Ni4Pt5Al9 (space group P-3m1) | DFT-PBE | density: 9.80 g/cm³ | energy above competing phases: 45 meV/atom | cohesive energy: 5.13 eV/atom | states at Fermi level: 0.39 per eV per atom
Na2CsBO3 (space group Pmmn) | DFT (r2SCAN) | volume: 14 Å³ per atom; vs experiment: volume 14.52 Å³/atom (diffraction)
LiCaBi (space group P63mc) | r2SCAN+rVV10 | shear modulus: 29.5 GPa | Young's modulus: 69.5 GPa
La2CeO5 (space group P21/m) | DFT (r2SCAN) | volume: 16 Å³ per atom
Sc2IrPt2Ge2 (space group Pbam), no spin | DFT (r2SCAN) | formation energy: -1.0 eV per atom
Li2BaCaH6 (space group P4/mmm) | r2SCAN+rVV10 | magnetic moment: 0.0 μB per atom
UBa2TlO6 (space group Fm-3m) | r2SCAN+U | volume: 17 Å³ per atom
Ti2SiC (space group P63/mmc) | DFT (r2SCAN) | volume: 13 Å³ per atom
Zr8Mo4O49P8 (space group P1) | r2SCAN+U | bulk modulus: 75 GPa | shear modulus: 31 GPa | Young's modulus: 83 GPa
Nb7O12 (space group R-3) | DFT (r2SCAN) | density: 5.70 g/cm³ | energy above competing phases: 148 meV/atom | cohesive energy: 6.70 eV/atom | states at Fermi level: 0.21 per eV per atom
PtPb2I6 (space group P-1) | r2SCAN+rVV10 | volume: 40 Å³ per atom
tapiolite ferrous tantalate | DFT-PBE | calculated band gap: 0.4 eV
Cu2LiAs2 (space group C2/m) | DFT (r2SCAN) | magnetic moment: 0.0 μB per atom
Na2AgCd2O2F3 (space group P4/nmm) | hybrid DFT (HSE06) | calculated band gap: 1.4 eV
Mo2MnO4 (space group I41/amd) | r2SCAN+U | calculated least direct gap: 2.74 eV
TlZn4As3 (space group Amm2) | DFT (r2SCAN) | formation energy: -0.2 eV per atom